Ag2In2GeSe6 (Cc, #9), on the r2SCAN+rVV10 structure / G0W0 from r2SCAN / calculated band gap 1.57 eV; vs experiment: band gap = 1.62 eV (100 K, optical absorption edge)
Rb3Sb2Br9 (P-3m1) / r2SCAN0 / calculated band gap 3.18 eV; vs experiment: optical gap = 2.48 eV (at an unstated temperature)
ZnBr2 (I4_1/acd, #142) / optB88-vdW / ΔEf -0.90 eV/atom; vs experiment: formation enthalpy = -328.7 kJ/mol, or -1.136 eV/atom (298 K)
α-Li3BO3 / PBE+D3 / lattice parameter a 3.214 Å / lattice parameter b 9.119 Å / unit cell dimension c 8.263 Å / β angle 100.85 deg